Calculated properties

SevenNet-l3i5 (machine-learned potential) run on trigonal AuPbAs in P3m1, lattice fixed to that of AuSbAs finished: lowest zone-center optical phonon frequency (negative if imaginary) = 70.27 cm-1
r2SCAN meta-GGA run on rhombohedral CoPt2NiSi2 in R3m, (0001) biaxial strain, ε = +0.75% finished: length of lattice vector a = 3.835 Å, length of lattice vector c = 19.35 Å, mass density = 11.40 g/cc, mean nearest-neighbour (NN) spacing = 2.284 Å, smallest first-neighbour distance of nickel = 2.239 Å, distance from Ni to its farthest first-shell neighbor = 2.322 Å
vdW-DF3-opt2 run on tetragonal ordered Rb2Te0.5Se0.5 in P4/mmm finished: ΔH_f = -1.08 eV atom⁻¹
HSE06 hybrid DFT run on chalcopyrite silver gallium selenide in I-42d, +1.6% [110] uniaxial strain finished: ⟨ε_⊥⟩ = -0.560 %
r2SCAN+rVV10 run on trigonal WTe2O8 in P-3m1 finished: electronic DOS in a window of about ±0.4 eV centered on the Fermi energy = 0.216 states/eV per atom
SevenNet-l3i5 (machine-learned potential) run on ZrVAs in I4/mmm (remark: without LO-TO splitting) finished: highest optical phonon frequency at Γ = 277 cm-1
DFT (PBEsol) run on monoclinic In3AlP3Bi in Cm finished: volume = 26.6 A^3/atom
TM run on L12 CrPt3 in Pm-3m finished: magnetization M = 0.70 μB/atom [expt.: net moment = 0.63 μB/atom (from the magnetisation, on an annealed alloy)]
DFT (PBEsol) run on hexagonal ScPt2Zn3 in P6/mmm, (0001) biaxial strain, ε = -0.5% finished: lowest zone-center optical phonon frequency (negative if imaginary) = 27.58 cm-1
r2SCAN meta-GGA run on Mg3Pd6AgAu2 in C2/m finished: electronic DOS in a window of about ±0.4 eV centered on the Fermi energy = 0.388 states/eV per atom, maximum phonon frequency at Γ (simulation cell) = 241.3 cm-1, mixing enthalpy with respect to P4/mmm MgPd2Ag and P4/mmm MgPd2Au = -1.134 meV per atom
HSE06 hybrid DFT run on orthorhombic PtAgCu2 in Cmmm finished: ΔH_f = -0.12 eV atom⁻¹
DFT (PBEsol) run on Cd4Se2STe in Pm (remark: doubtful: the gap is so narrow that the bands may be inverted) finished: direction-averaged hole mass m_h (harmonic mean) = 0.127 mₑ
SevenNet-0 (machine-learned potential) run on LuTiSbO6 in P312 finished: bulk modulus B_0 = 149 GPa
r2SCAN meta-GGA run on ZrPdAl in Imma finished: length of lattice vector a = 5.331 Å, unit cell dimension b = 5.303 Å, length of lattice vector c = 7.237 Å, mass density = 7.293 g/cc, mean nearest-neighbour (NN) spacing = 2.742 Å, average bond length from Pd to its 6 closest atoms = 2.628 Å
r2SCAN meta-GGA run on monoclinic WRuSiGe3 in Cm finished: computed electronic band gap = 0.00 eV
DFT-LDA run on orthorhombic Rb2PdClF2Br in Amm2 finished: maximum phonon frequency at Γ (simulation cell) = 512.6 cm-1
PET-OMat-S (machine-learned potential) run on monoclinic Rb2NaInI4 in P2/m finished: G_VRH = 5.46 GPa, polycrystalline Young's modulus (Hill) = 14.11 GPa, ν_VRH = 0.292, longitudinal sound speed in the polycrystalline material = 2.242 km/s, isotropic aggregate V_S = 1.216 km/s, Debye temperature Θ_D from the average sound velocity = 112.8 K
r2SCAN meta-GGA run on monoclinic Sr2Ca2Zn2Bi3As in Cm finished: mass density = 6.082 g/cc, mean nearest-neighbour (NN) spacing = 2.921 Å, length of lattice vector a = 17.89 Å, unit cell dimension b = 4.585 Å, length of lattice vector c = 7.243 Å, conventional unit cell angle β = 90.36 degrees
r2SCAN meta-GGA run on orthorhombic RuC2 in Immm finished: volume = 9.3 A^3/atom
r2SCAN meta-GGA run on monoclinic NbW2 in C2/m finished: lowest zone-center optical phonon frequency (negative if imaginary) = 153.4 cm-1
PET-OMAD-S (machine-learned potential) run on MgBePb2P4 in I-4 (remark: without LO-TO splitting) finished: highest optical phonon frequency at Γ = 555 cm-1
HSE06 hybrid DFT run on tetragonal Ir3Ga2Al in P4/mmm, (001) biaxial strain, ε = +1.5% finished: energy relative to the unstrained structure = 7.748 meV per atom, ⟨σ_∥⟩ (tension positive) = 6.120 GPa
HSEsol+SOC run on trigonal InGa7Se6S2 in P3m1, -1% [11-20] uniaxial strain finished: computed electronic band gap = 1.75 eV
AM05 run on rhombohedral ZrTeH2 in R3m finished: volume = 13.7 A^3/atom
PET-MAD-S 1.6 (machine-learned potential) run on monoclinic Na2ZnGeSe4 in Pc finished: G_VRH = 8.74 GPa, polycrystalline Young's modulus (Hill) = 22.89 GPa, maximum phonon frequency at Γ (simulation cell) = 287.4 cm-1, ν_VRH = 0.309, longitudinal sound speed in the polycrystalline material = 2.839 km/s, isotropic aggregate V_S = 1.492 km/s
DFT-LDA run on β-NiMn finished: electronic DOS in a window of about ±0.2 eV centered on the Fermi energy = 1.021 states/eV per atom, Fermi velocity averaged over the Fermi surface = 3.053 10⁵ m/s, spin polarization around the Fermi energy = -32.04 %, largest local magnetic moment (spin contribution) = 3.175 Bohr magnetons
r2SCAN meta-GGA run on tetragonal Ag2AlBS4 in I-4 finished: volume = 18.6 A^3/atom
DFT (PBEsol) run on orthorhombic Ti3GaC in Cmcm finished: electronic DOS in a window of about ±0.4 eV centered on the Fermi energy = 0.677 states/eV per atom
DFT (PBEsol) run on rhombohedral CaLa2Ru in R-3m finished: elastic stiffness constant C13 = 12.07 GPa, elastic stiffness constant C33 = 39.52 GPa, elastic stiffness constant C44 = 8.58 GPa, ν_VRH = 0.300, longitudinal sound speed in the polycrystalline material = 2.818 km/s, isotropic aggregate V_S = 1.507 km/s
SevenNet-0 (machine-learned potential) run on orthorhombic ordered In0.5Al0.5O in Pna21 finished: ΔH_f = -2.12 eV atom⁻¹
r2SCAN+D3(BJ) run on rhombohedral ordered AlP0.75As0.25 in R3m (remark: doubtful: it includes the strain energy of another functional's geometry) finished: ΔH_f = -0.69 eV atom⁻¹
vdW-DF3-opt1 run on hexagonal ordered GaTe0.5S0.5 in P63mc, at 4 gigapascals finished: lowest zone-center optical phonon frequency (negative if imaginary) = 28.89 cm-1